Calculated properties

The (100) surface of θ-Al2O3 (C2/m) (11.5 Å film) was studied in PBE+D3(BJ), where its ionization potential (IP) equals 7.14 eV. The (010) surface plane of ordered Ga$_{0.5}$Al$_{0.5}$N (No. 8) (6.3 Å film) was studied in PBE+D3, where its ionization potential (IP) equals 5.88 eV. A 2D form of Bi$_2$Sb$_2$Se$_3$Te$_3$ (No. 8) (1 layer) was studied in r2SCAN+rVV10 (remark: doubtful), where its ionization potential (IP) equals 5.76 eV. Within DFT (PBE), a 2D form of Sc$_2$SeTe$_2$ (remark: doubtful) is found to have an ionization potential (IP) of 5.41 eV. Within PBE+D3(BJ), a 2D form of Bi$_2$Sb$_2$SeTe$_5$ (No. 12) (1 layer) is found to have an ionization potential (IP) of 5.13 eV. A 2D form of skippenite (Bi$_2$Se$_2$Te) (2 layers) was studied in r2SCAN+D3(BJ), where its ionization potential (IP) equals 5.83 eV. The (100) surface plane of Al$_3$In$_2$P$_4$As (No. 44) (4.0 Å film) was studied in DFT (PBE), where its ionization potential (IP) equals 5.93 eV. The (0001) surface of InCu3O2 (R-3m) (13.1 Å film) was studied in DFT (PBE), where its ionization potential (IP) equals 4.34 eV. Within DFT (PBE), the (010) surface plane of β-TaNO (No. 14) (7.6 Å film) is found to have an ionization potential (IP) of 3.30 eV. Within DFT (r2SCAN), the (111) surface plane of Si-I (15.7 Å film, hydrogen-capped) is found to have an ionization potential (IP) of 4.87 eV. The (10$\bar{1}$0) surface plane of wurtzite HgS (No. 186) (10.8 Å film) was studied in DFT (r2SCAN), where its ionization potential (IP) equals 5.75 eV. As measured, HgS (phase not stated) has an ionisation energy of 5.9 eV (photoelectric threshold). Within HSEsol, a sheet of SnGeSe4 (C2/m) (2 layers) is found to have an ionization potential (IP) of 6.29 eV. Within DFT (r2SCAN), a 2D form of ordered GeS$_{0.5}$Se$_{0.5}$ (No. 11) (3 layers) is found to have an ionization potential (IP) of 4.89 eV. In the lab, GeS0.5Se0.5 (alloy, Pnma) shows an ionisation energy of 5.6 eV (XPS). Within LDA+U, the (001) surface of baddeleyite-type TiO2 (P21/c) (9.9 Å film) (remark: doubtful: the cells may differ in a second way, such as a distortion that only some of them made, so their differences needn't come from the stated change) is found to have an ionization potential (IP) of 7.75 eV. In the lab, TiO2 (P42/mnm) shows an ionisation energy of 7.57 eV (single crystal, (001) face, UPS work function plus XPS valence-band edge). The (0001) surface of geikielite (MgTiO3) (R-3) (4.6 Å film) was studied in DFT (r2SCAN), where its ionization potential (IP) equals 5.20 eV. Within DFT (LDA), a 2D form of H$_2$CdO$_2$ is found to have an ionization potential (IP) of 4.37 eV. The (010) surface of orthorhombic ZnSb (Pbca) (7.7 Å film) was studied in DFT (PBE), where its ionization potential (IP) equals 4.44 eV. Within PBEsol+D3, the (110) surface plane of rock-salt BaSe (11.6 Å film) is found to have an ionization potential (IP) of 3.75 eV. Experimentally, BaSe (cubic, Fm-3m) has an ionisation energy of 4.7 eV (298 K, photoelectric threshold). A neutral S-on-Se antisite in a sheet of WSSe (36-atom cell) was studied in DFT (PBE) (remark: doubtful), where its ionization potential (IP) equals 5.80 eV. A (11-20)-oriented surface of rhombohedral AuCrS2 (R-3m) (7.1 Å thick) was studied in DFT (r2SCAN), where its ionization potential (IP) equals 5.65 eV. The (110) surface plane of zinc-blende CdTe (No. 216) (11.4 Å film) was studied in DFT (r2SCAN), where its ionization potential (IP) equals 5.47 eV. When the (110) surface of CdTe (F-43m) is measured, the ionisation energy is 5.8 eV ((110) face). Within PBE+D3(BJ), a sheet of SnPtS4 (P2/m) (1 layer) is found to have an ionization potential (IP) of 6.06 eV. A sheet of BiSbSeTe2 (C2/m) (1 layer) was studied in HSE06@PBE, where its ionization potential (IP) equals 5.31 eV. A 2D form of rhombohedral WS$_2$ (2 layers) was studied in DFT (LDA) (remark: doubtful), where its ionization potential (IP) equals 5.12 eV. In the lab, WS2 (R3m) shows an ionisation energy of 5.74 eV (film, 1 layer). Within HSE06@PBE, the (100) surface plane of tetragonal ZrO$_2$ (10.8 Å film) is found to have an ionization potential (IP) of 6.95 eV. Within HSE06@PBE, a (110) slab of GaP (about 10 Å thick) is found to have an ionization potential (IP) of 5.75 eV. A 2D form of W$_4$S$_3$O$_5$ (No. 8) (2 layers) was studied in HSEsol (remark: doubtful), where its ionization potential (IP) equals 5.20 eV. The (11$\bar{2}$0) surface plane of TiSiC$_2$ (No. 156) (8.0 Å film) was studied in DFT (PBE), where its ionization potential (IP) equals 4.40 eV. Within HSE06@PBE, a (0001) slab of Si$_3$N$_4$ (about 7 Å thick) is found to have an ionization potential (IP) of 6.67 eV. Within r2SCAN+D3(BJ), a 2D form of B$_4$N$_3$P (No. 166) (2 layers) is found to have an ionization potential (IP) of 6.23 eV. A 2D form of Bi$_2$Te$_3$ was studied in DFT (PBE), where its ionization potential (IP) equals 5.36 eV. Within DFT (PBEsol), a 2D form of GaIn$_2$Al$_3$Te$_3$Se$_3$ (remark: doubtful) is found to have an ionization potential (IP) of 5.56 eV.